Simulation summary

We ran r2SCAN+D3(BJ) on neutral interstitial H in P [#38] (24-atom simulation cell) and found that its largest displacement magnitude among host-lattice atoms is 0.351 Å.
We ran AM05 on a LaNiCu2(001) slab [#2] (12.0 Å thick) and found that its calculated energy band gap is 0.0 eV.
When Ni substituting for Nb in NbS [P3m1] (1 in 18) is calculated with HSE12s, the average DOS within approximately ±0.4 eV of the Fermi level is 0.453 states/eV per atom.
When AuAg14Zn [#38] is calculated with r2SCAN meta-GGA, the length of lattice vector a is 9.499 Å, the b is 5.747 Å and the c is 10.03 Å.
We ran HSE12s on a W atom occupying a Sb lattice site in Y4SbAsSe2 [#10] (1/4 substitution) and found that its average DOS within approximately ±0.4 eV of the Fermi level is 0.339 states/eV per atom.
When a neutral vacancy on the Bi sublattice (site 1 of 2) in Ni3Bi2Se2 [#12] (28-atom simulation cell) is calculated with DFT (PBEsol), the average DOS within approximately ±0.4 eV of the Fermi level is 0.457 states/eV per atom.
When the (001) surface of Au6Ag5In [Immm] (18.2 Å film) is calculated with HSE06 hybrid DFT (remark: doubtful: it includes the strain energy of another functional's geometry), the surface energy γ is 0.9 J/m².
When Li4IrO5 [#87] is calculated with HSE06 hybrid DFT, the calculated energy band gap is 0.0 eV.
When Sc3TeSe [#11] is calculated with DFT (PBEsol), the average DOS within approximately ±0.2 eV of the Fermi level is 0.941 states/eV per atom.
We ran HISS on a SrLaO4(010) slab [#8] (8.1 Å thick) and found that its ionization energy is 5.4 eV.
Experimentally, undoped YTaO4 (C2/c) has an optical gap of 5.0 eV (single crystal, absorption edge from Tauc plots of polarized transmittance). When C substituting for O (3-fold site) in M-YTaO4 [C2/c] (3.12% C) is calculated with HSEsol, the calculated widest DOS gap near the Fermi level EF is 2.453 eV, the calculated HOMO-LUMO gap is 2.453 eV, the total magnetization of the cell is 2 μB and the maximum spin magnetic moment on a single atom is 1.030 μB.
When a CaY2Ru(110) slab [#123] (12.0 Å thick) is calculated with DFT-LDA, the work function φ is 3.3 eV.
When fluorite-type PtIn2 is calculated with DFT (PBEsol), the average DOS within approximately ±0.4 eV of the Fermi level is 0.416 states/eV per atom.
When a WCo3(100) slab [#139] (8.9 Å thick) is calculated with DFT (PBEsol), the average DOS within approximately ±0.2 eV of the Fermi level is 1.245 states/eV per atom, the electron spin polarization in an energy window around EF is -21.57 % and the maximum spin magnetic moment on a single atom is 1.283 μB.
When a LaSnO(100) slab [#129] (8.1 Å thick) is calculated with HSEsol (remark: doubtful: it includes the strain energy of another functional's geometry), the surface energy γ is 0.7 J/m².
When Nb2V3Al [#194] is calculated with PET-MAD-S 1.6 (machine-learned potential), the isotropic shear modulus μ (Hill approximation) is 52.56 GPa, the aggregate Young's modulus Y (VRH) is 141.0 GPa, the elastic stiffness constant C11 is 202.4 GPa, the elastic stiffness constant C12 is 127.9 GPa, the elastic stiffness constant C13 is 102.4 GPa and the elastic stiffness constant C33 is 262.4 GPa.